Computed values

Calculations on TaTiSn2O6 (space group Pmm2, orthorhombic) with optB88-vdW yield an atomic volume of 13 A^3/atom. Calculations on Pt2ThSi2 (space group P4/nmm, tetragonal) with CHGNet 0.3.0 (machine-learned potential) (remark: without LO-TO splitting) yield an ω_max(Γ) of 301 cm^-1. With LDA, we obtain for Ge2SSe (space group Pmn2_1, orthorhombic) a calculated direct gap Eg,dir of 1.068 eV. As measured, Ge2SSe (alloy, Pnma) has a smallest direct gap of 1.38 eV (polarised absorption and photoreflectance). With HSE06, we obtain for an ultrathin sheet of WS2 (+4.8% biaxial strain in its plane) a calculated Eg of 1.4 eV. Calculations on PtSnS2Se2 (space group P3m1) with PBE (remark: doubtful: it includes the strain energy of another functional's geometry) yield a formation energy of -0.3 eV atom⁻¹. Calculations on TaInF5 (space group Immm) with PBE+D3(BJ) (remark: doubtful) yield a lattice constant b of 7.548 angstrom and a unit-cell edge length c of 9.328 angstrom. Calculations on Hg4As (space group R-3m) with r2SCAN yield a mean density of states in a window of roughly ±0.2 eV centred on EF of 0.451 states/eV per atom. With HSE06, we obtain for AlGa3In2Sb6 (space group P3m1, trigonal) (+3% shear strain between [1-100] and [11-20]) (remark: doubtful: the step to a band edge, which was taken from another method's bands, may not hold here) a calculated Eg of 0.0 eV. With PBE, we obtain for CdZnS2 (space group P-4m2) (P-4m2 order) a cell length a of 3.998 angstrom, a unit-cell edge length c of 5.749 angstrom, a D_calc of 4.370 g/cc and a mean NN distance of 2.422 angstrom. Calculations on RhRu11 (space group Pmm2, orthorhombic) with SevenNet-l3i5 (machine-learned potential) yield an atomic volume of 14 A^3/atom. With PBEsol, we obtain for CrO (space group P4_2/mmc, tetragonal) (+0.8% biaxial strain in the (001) plane) a total magnetic moment per atom of 0.0 μB per atom. With PBEsol, we obtain for Y2Re4SiGeC2 (space group Amm2) (-0.8% biaxial strain in the (001) plane) a cell length a of 7.256 angstrom, a lattice constant b of 3.905 angstrom, a unit-cell edge length c of 10.90 angstrom, a D_calc of 11.26 g/cc, a mean NN distance of 2.195 angstrom and a shortest Ge–neighbor distance in the first coordination shell of 2.501 angstrom. Calculations on Sn3MgO4 (space group Amm2, orthorhombic) with r2SCAN (remark: doubtful: the cells may differ in a second way, such as a distortion that only some of them made, so their differences needn't come from the stated change) yield an atomic volume of 16 A^3/atom. With GFN1-xTB (tight binding), we obtain for B3N2P (space group Cm) a compression modulus of 271 GPa. With r2SCAN, we obtain for Ti2FeCdO6 (space group Pmc2_1, orthorhombic) a total magnetic moment per atom of 0.0 μB per atom. Calculations on W2NbTa (space group C2/m, monoclinic) (C2/m order with 67% unlike pairs) with r2SCAN (remark: doubtful: it includes the strain energy of another functional's geometry) yield a ΔE vs. P2/m order of -8.764 meV/atom.